Computed values

Ga2 Ge2 S5, 2D slab, on the lattice of Sc2Ge2S5
functional: DFT-LDA
theoretical band gap: 0.0 eV

Ruddlesden-Popper Sr2SnO4 (I4/mmm), -1% biaxial strain in the (001) plane
functional: CHGNet 0.3.0 (machine-learned potential)
energy relative to the unstrained cell: 1.785 meV/atom
mean in-plane stress, positive in tension: -1.967 GPa

TaGeSi (P3212), +2% biaxial strain in the (11-20) plane
functional: GGA-PBE
volume: 16 Å³/atom

tetragonal Al3 Hg1 La1 (I4mm)
functional: GGA-PBE
remark: doubtful
density of states within about 0.2 eV of the Fermi level: 0.395 states/eV per atom

AlP (P63mc), at 10 GPa
functional: r²SCAN+D4
theoretical smallest direct gap: 3.167 eV
measured: AlP (zincblende, F-43m) at ambient pressure: smallest direct gap 3.62 eV (298 K)

monoclinic S2 Se4 Sn3 (C2/m)
functional: GW (G0W0@PBE)
theoretical band gap: 1.1 eV

monoclinic Cu2 S3 Sn1 (Cm), -2% uniaxial strain along [100]
functional: r2SCAN meta-GGA
volume: 20 Å³/atom
measured: unstrained Cu2 S3 Sn1 (Cc): volume 20.11 Å³/atom (diffraction)

Sn2PtS5Se (P3m1), +1% uniaxial strain along [0001], other dimensions held
functional: HSE06@PBE
theoretical smallest direct gap: 2.005 eV

tetragonal Au1 La1 Sb2 (P4/nmm)
functional: GGA-PBEsol
density of states within about 0.2 eV of the Fermi level: 0.297 states/eV per atom
shear modulus (Hill average): 34.07 GPa
Young's modulus (Hill average): 88.74 GPa
elastic constant C11: 125.1 GPa
elastic constant C12: 54.38 GPa
elastic constant C13: 57.84 GPa

wurtzite CdO (P63mc), -1% biaxial strain in the (11-20) plane
functional: GGA-PBEsol
lattice constant a: 3.624 Å
lattice constant c: 5.630 Å
density: 6.582 g/cm³
mean distance to the nearest neighbour: 2.187 Å
shortest distance from Cd to its first shell of neighbours: 2.187 Å
longest distance from Cd to its first shell of neighbours: 2.216 Å
measured: unstrained CdO (Fm-3m): density 8.238 g/cm³

tetragonal In1 O6 Rb1 Zr2 (I-42m), at 4 GPa
functional: GGA-PBE
volume: 13 Å³/atom

hexagonal Pb2 W1 (P6_222), +1% biaxial strain in the (0001) plane
functional: GGA-PBEsol
volume: 22 Å³/atom

trigonal As1 Ga3 P2 (P3m1)
functional: GGA-PBEsol
remark: doubtful
mean electronic relative permittivity: 11.65
long-wavelength refractive index (mean over directions): 3.413

triclinic Co1 O9 Ru2 Sr3 (P-1)
functional: PBE+U
theoretical gap between filled and empty bands at the mesh's k-points, which can be wider than the band gap (0 if under 0.1 eV): 0.39 eV

tetragonal Au1 Fe1 Pd6 (P4/mmm)
functional: PET-OMat-S (machine-learned potential)
volume: 15 Å³/atom

trigonal As1 B3 P1 Sb1 (P3m1)
functional: GGA-PBE
transverse speed of sound in a polycrystal: 4.766 km/s
elastic Debye temperature: 637.0 K

2H-AgGaO2 (P6_3/mmc)
functional: GGA-PBE
remark: without LO-TO splitting
highest zone-center phonon: 652 cm-1
measured: AgGaO2 (3-layer polytype, R-3m): highest zone-centre phonon 674 cm⁻¹ (powder, Raman)

rhombohedral Al1 In1 O6 Sc2 (R3)
functional: MACE-MPA-0 (machine-learned potential)
elastic constant C44: 80.45 GPa
Poisson's ratio (Hill average): 0.296
longitudinal speed of sound in a polycrystal: 7.713 km/s
transverse speed of sound in a polycrystal: 4.153 km/s
elastic Debye temperature: 613.5 K

Ga1 Te1, 2D slab, +6% biaxial strain in its plane
functional: GGA-PBEsol
electron affinity: 4.5 eV

rhombohedral C8 Mo1 Si7 (R3m), at 4 GPa
functional: GGA-PBE
density of states within about 0.4 eV of the Fermi level: 0.143 states/eV per atom

tetragonal Al2 Fe1 Mn1 Sn2 (P-4m2), -3.6% biaxial strain in the (001) plane
functional: r²SCAN+rVV10
density of states within about 0.2 eV of the Fermi level: 0.530 states/eV per atom
spin polarisation near the Fermi level: -43.44 %
largest spin moment on one atom: 2.882 μB

monoclinic In2 O7 Si2 (C2/m)
functional: MACE-MPA-0 (machine-learned potential)
volume: 12 Å³/atom
measured: volume 11.89 Å³/atom (300 K, diffraction)

Bi1 Te3 V1, 2D slab, on the lattice of BiSbTe3
functional: DFT-LDA
remark: doubtful: the gap is so narrow that the bands may be crossed or inverted
theoretical band gap: 0.1 eV

tetragonal S1 Se1 Zn2 (P-4m2), -1.5% biaxial strain in the (110) plane
functional: GLLB-SC
electron effective mass: 0.15 m_e